Simulation summary

In2GaAlSe6 (space group Cm) / HSE06@PBE / computed band gap: 1.00 eV
cubic perovskite CaTiO₃ / r2SCAN / volume: 11.4 Å³ per atom [experiment: CaTiO3 (Pnma): volume = 11.17 Å³/atom (298 K, diffraction)]
In3GaSe3S (space group P3m1) / PBE+D3(BJ) / mean electron effective mass: 0.09 electron masses
In2AlSb3 (space group P3m1) / PBEsol / volume: 32.7 Å³ per atom
PbGe₂SiO₈ (space group #5) / PBE (remark: doubtful) / hole mass (harmonic mean over directions): 4.553 m_e
Pd (space group Fm-3m) / PBEsol / density of states within about 0.2 eV of the Fermi level: 2.139 states/eV per atom / mean Fermi velocity: 2.979 10⁵ m/s / shear modulus (Hill average): 53.96 GPa / Young's modulus (Hill average): 149.0 GPa / elastic constant C11: 248.8 GPa / elastic constant C12: 187.3 GPa [experiment: shear modulus = 43 GPa (polycrystal, 298 K, coarse-grained, ultrasonic), Young's modulus = 112 GPa, C11 = 234.1 GPa, C12 = 176.1 GPa (0 K, adiabatic)]
barium oxide (BaO) (space group #129) / PBE / computed smallest direct gap: 3.601 eV [experiment: BaO (NaCl type, Fm-3m): smallest direct gap = 3.98 eV (single crystal, 2 K, direct gap at X point)]
MnFeCo₃Pt₃ intermetallic (space group #99) / PET-OMat-S (machine-learned potential) / shear modulus (Hill average): 77.24 GPa / Young's modulus (Hill average): 200.2 GPa / elastic constant C11: 229.1 GPa / elastic constant C12: 118.9 GPa / elastic constant C13: 140.3 GPa / elastic constant C33: 213.1 GPa
hafnium titanium oxide (HfTiO₄) (space group #115) / PBEsol / volume: 10.2 Å³ per atom
tantalum molybdenum sulfide (TaMoS₄) (space group #6), (001) biaxial strain, ε = +1.2% / PBE+D3(BJ) / lattice constant a: 5.681 Å / lattice constant b: 3.273 Å / lattice constant c: 6.146 Å / density: 6.192 g/cm³ / mean distance to the nearest neighbour: 2.429 Å / shortest distance from Mo to its first shell of neighbours: 2.423 Å
indium aluminum oxide (InAlO₃) (space group #8), in the GaAlO₃ lattice / SCAN / computed band gap: 2.50 eV
AuAgCd₂ intermetallic (space group #225), in the AuAgZn₂ lattice / PBEsol / mean distance to the nearest neighbour: 2.703 Å / mean distance from the Cd site to its 8 nearest neighbours: 2.703 Å
t-Te / PET-MAD-S 1.6+D3(BJ) (machine-learned potential) / lowest optical phonon at the zone centre (negative if imaginary): 86.28 cm⁻¹
RuCoNi2Si8 (space group P2/m) / PET-OMat-S (machine-learned potential) / shear modulus (Hill average): 39.87 GPa / Young's modulus (Hill average): 110.4 GPa / Poisson's ratio (Hill average): 0.385 / longitudinal speed of sound in a polycrystal: 6.478 km/s / transverse speed of sound in a polycrystal: 2.803 km/s / elastic Debye temperature: 394.1 K
CaPrV2O6 (space group Pmn21) / PBE+U / volume: 11.8 Å³ per atom
Mg3Al (space group Pm-3m) / r2SCAN+rVV10 / bulk modulus: 49 GPa
tungsten ruthenium silicide (WRuSi) (space group #216) / MACE-MPA-0 (machine-learned potential) (remark: without LO-TO splitting) / highest zone-center phonon frequency: 266 cm⁻¹
SrAgOF (space group #129), P = 8 GPa / HSE06@PBE / computed band gap: 1.77 eV
zinc blende GaP (space group #216), in the AlP lattice / r2SCAN / computed band gap: 1.87 eV [experiment: GaP (F-43m): band gap = 2.24 eV (p-type)]
Li2BiNbO6 (space group R3) / PBE (remark: doubtful) / hole mass (harmonic mean over directions): 2.394 m_e
tantalum niobium antimonide (TaNbSb₂) (space group #1), P1 ordering / PBEsol / density: 10.39 g/cm³ / mean distance to the nearest neighbour: 2.771 Å / lattice constant a: 6.582 Å / lattice constant b: 7.399 Å / lattice constant c: 7.401 Å
SiGe (space group #156), +2% biaxial strain parallel to (101̄0), zero out-of-plane strain / PBEsol (remark: doubtful: the gap is so narrow that the bands may be inverted) / mean electron effective mass: 0.14 electron masses
cesium nickel fluoride (CsNi₄F₁₃) (space group #82) / r2SCAN / net magnetic moment: 0.00 μB per atom
Li3SI (space group R3) / HSE06@PBE / computed band gap: 4.49 eV